First-principles data

| crystal | space group | case | theory | remark | result | experiment |
|---|---|---|---|---|---|---|
| LaNiO6Br | P312 | spins up-up-down | revPBE0 | - | maximum atom-resolved spin moment 1.688 μ_B | - |
| CsCdTlP₂ | C2/m, #12 | - | PET-MAD-S 1.6 (machine-learned potential) | without LO-TO splitting | top zone-centre optical mode 308 1/cm | - |
| BaSrCu₃O₅ | C2/m, #12 | C2/m atomic arrangement with 80% mixed pairs | GGA-PBEsol | - | near-Fermi-level density of states (DOS, window half-width ≈ 0.4 eV) 0.278 states/eV per atom; energy relative to the Amm2 ordering -2.681 meV per atom | - |
| L12 Ni₃Ge | - | - | LDA | - | bulk elastic modulus 245 GPa | - |
| Mg₂LaAs₂ | P3̄m1, #164 | under biaxial strain of +4.5% in the (0001) plane | r²SCAN | - | a-axis lattice constant 4.567 Å; cell length c 7.013 Å; crystal density 4.421 g/cm3; average distance from each atom to its closest neighbor 2.777 Å; shortest center-to-vertex distance in the La coordination polyhedron 3.198 Å; maximum first-shell La–neighbour separation r_max 3.198 Å | - |
| CuIF6 | R-3 | - | PBEsol+DMFT | - | largest lasting magnetic moment of any d shell in the paramagnetic regime 0.000 μ_B; maximum equal-time d-shell moment 0.236 μ_B | - |
| CaSnF₆ | Fm3̄m, #225 | - | HSE | - | calculated Eg (direct) 8.005 eV | - |
| 2H-tungsten ditelluride | P6₃/mmc, #194 | under an applied pressure of 4 GPa | rev-vdW-DF2 | doubtful | mh* (harmonic average over directions) 1.213 m_0 | - |
| Pd₃Pb₄ | C2/m, #12 | at the lattice parameters of Pd₃Sn₄ | GGA-PBEsol | - | near-Fermi-level density of states (DOS, window half-width ≈ 0.2 eV) 0.403 states/eV per atom | - |
| Nb2Mo5W5 | P2/c | -0.5% biaxial strain in the (001) plane | HSE | - | calculated VBM–CBM gap 0.00 eV | - |
| Ti₄SnSiN₂ | P6̄m2, #187 | - | WC | doubtful: it includes the strain energy of another functional's geometry | ΔEf -1.26 eV per atom | - |
| C₇H₆N₄O | P1̄, #2 | - | HSE06+D3 | - | cell volume per atom 10.6 A^3/atom | - |
| Sc5RuAg4 | P4/mmm | - | r²SCAN | - | cell volume per atom 19.1 A^3/atom | - |
| Mo3VS8 | Pmm2 | - | GGA-PBEsol | - | near-Fermi-level density of states (DOS, window half-width ≈ 0.4 eV) 0.301 states/eV per atom | - |
| BaSb | P-6m2 | - | PET-MAD-S 1.6 (machine-learned potential) | - | cell volume per atom 42.6 A^3/atom | - |
| Ga₄Y₃N₇ | R3m, #160 | - | r²SCAN | - | cell volume per atom 11.6 A^3/atom | - |
| MoCo3Si4 | R3 | -1% biaxial strain in the (0001) plane | r²SCAN | - | a-axis lattice constant 6.312 Å; cell length c 8.081 Å; crystal density 6.880 g/cm3; average distance from each atom to its closest neighbor 2.301 Å; shortest center-to-vertex distance in the Co coordination polyhedron 2.283 Å; maximum first-shell Co–neighbour separation r_max 2.883 Å | - |
| C₆H₈B₂O₄ | P1̄, #2 | - | HSE06+D3 | - | cell volume per atom 8.9 A^3/atom | volume 9.30 Å³/atom (293 K, diffraction) |
| SrAg₂SnSe₄ | I4̄2m, #121 | - | SCAN | - | near-Fermi-level density of states (DOS, window half-width ≈ 0.2 eV) 0.024 states/eV per atom | - |
| Pb₃SnSeTe₂S | Pmm2, #25 | - | evGW0@r²SCAN | doubtful: the k-points may have missed a band edge, or a crossing of bands | calculated VBM–CBM gap 0.49 eV | - |
| Mg₂AgAu₃Hg₁₀ | Cm, #8 | - | r²SCAN+SOC | - | near-Fermi-level density of states (DOS, window half-width ≈ 0.4 eV) 0.310 states/eV per atom | - |
| Mn₅Fe₂Ni₇ | P4/mmm, #123 | ε_biax = +3.6% in the (001) plane, all other strains zero | r²SCAN | - | magnetic moment per atom 2.28 Bohr magnetons per atom | - |
| RhCu₃Ag₂ | Amm2, #38 | - | HSE | - | cell volume per atom 14.2 A^3/atom | - |
| Fe₂Rh₅Si | Pbam, #55 | - | optB88-vdW | - | magnetic moment per atom 1.12 Bohr magnetons per atom | - |
| HfSn2S2Se4 | Cm | - | rev-vdW-DF2 | - | calculated Eg (direct) 0.608 eV | - |
| Fe₇Co | I4/mmm, #139 | - | r²SCAN | - | cell volume per atom 11.6 A^3/atom | - |
| delafossite AgInO2 | R-3m | +2.4% shear strain between [11-20] and [0001] | r²SCAN | doubtful | mh* (harmonic average over directions) 1.230 m_0 | - |
| Ge₅Si₁₀C | P3m1, #156 | - | r²SCAN | - | cell volume per atom 19.7 A^3/atom | - |
| Pb₂SeBr₂ | R3̄m, #166 | - | HLE17 | - | mh* (harmonic average over directions) 0.697 m_0 | - |
| Pb3Cu2Zn2P4 | P-3m1 | - | PET-OMat-S (machine-learned potential) | - | cell volume per atom 20.6 A^3/atom | - |
| Fe2Ni3Ge | P-3m1 | at 4.5 GPa | CHGNet 0.3.0 (machine-learned potential) | - | cell volume per atom 11.3 A^3/atom | - |
| Mo₃WO₁₂ | Cm, #8 | - | r²SCAN | - | calculated Eg (direct) 2.022 eV | - |